First-principles data

With SevenNet-l3i5 (machine-learned potential), we obtain for Ca2 Cd1 Se3 [Immm] a volume per atom of 27 A^3/atom.

Calculations on ordered HgS0.4Te0.6 [Imm2] with PET-OMat-S+D3(BJ) (machine-learned potential) yield a volume per atom of 31 A^3/atom.

When TiIr3 (Pm-3m) is measured, the volume is 14.36 Å³/atom (diffraction). With r2SCAN+rVV10, we obtain for L12 TiIr3 [Pm-3m] a volume per atom of 14 A^3/atom.

With PET-MAD-S 1.6 (machine-learned potential), we obtain for Hg2 Li2 P1 Sb1 [R3m] a volume per atom of 22 A^3/atom.

Calculations on Mn1 Na2 O2 [P-3m1] with PBEsol yield a volume per atom of 14 A^3/atom.

With SevenNet-0 (machine-learned potential), we obtain for Fe2InGe [Fm-3m] (remark: not the ground state) a volume per atom of 14 A^3/atom.

With PBEsol+D3, we obtain for KLiCu2Br4 [I222] (-1% uniaxial strain along [010]) a volume per atom of 24 A^3/atom.

Calculations on Fr2Cs3NaH6 [Cm] with r2SCAN+SOC yield a volume per atom of 30 A^3/atom.

With PBEsol, we obtain for Al1 As1 P3 Sb3 [Amm2] a volume per atom of 21 A^3/atom.

Experiment gives unstrained NbN (P63/mmc) a volume of 10.55 Å³/atom (diffraction). With LDA, we obtain for anti-NiAs-type NbN (+1.5% [1-100] uniaxial strain) a volume per atom of 11 A^3/atom.

With r2SCAN+D3(BJ)-ATM, we obtain for Cu2GeS3 [Imm2] a volume per atom of 18 A^3/atom.

Calculations on Al2 As1 In1 P2 [I-4m2] (biaxially strained by -4.5% in the (110) plane) with SG4 yield a volume per atom of 22 A^3/atom.

With r2SCAN, we obtain for Be1 Br1 I3 Na2 [Cm] a volume per atom of 35 A^3/atom.

With PBEsol, we obtain for ordered AlAs0.2Sb0.8 [R3m] (at 3 GPa) a volume per atom of 27 A^3/atom.

Calculations on ordered Sn0.125Si0.375Ge0.5 [P3m1] (at 1.5 GPa) with GFN1-xTB (tight binding) yield a volume per atom of 24 A^3/atom.

With BEEF-vdW, we obtain for YHfPt4Ge2 [P-6m2] a volume per atom of 18 A^3/atom.

With PET-OMAD-S (machine-learned potential), we obtain for chalcopyrite ZnSnSb2 (biaxially strained by +2.4% in the (001) plane) a volume per atom of 32 A^3/atom.

When ZnSnAs2 (I-42d) at ambient pressure is measured, the volume is 25.04 Å³/atom (diffraction). Calculations on chalcopyrite ZnSnAs2 [I-42d] (at 2 GPa) with MACE-MPA-0 (machine-learned potential) yield a volume per atom of 25 A^3/atom.

Calculations on C2 Si1 Ti1 [P-4m2] (at 6 GPa) with LDA yield a volume per atom of 11 A^3/atom.

With r2SCAN, we obtain for tetragonal MnN (biaxially strained by +1.6% in the (001) plane) a volume per atom of 9 A^3/atom.

With HSEsol, we obtain for N1 Zr2 [I4_1/amd] (biaxially strained by +4.5% in the (001) plane) a volume per atom of 17 A^3/atom.

With r2SCAN, we obtain for Ac2 Cs2 S3 Se1 [Pm] (-0.8% [100] uniaxial strain) a volume per atom of 36 A^3/atom.

With LDA, we obtain for Al1 Ta3 [Cmcm] a volume per atom of 17 A^3/atom.

With HSE06, we obtain for B2 Nb1 Ta1 W2 [Pm] a volume per atom of 14 A^3/atom.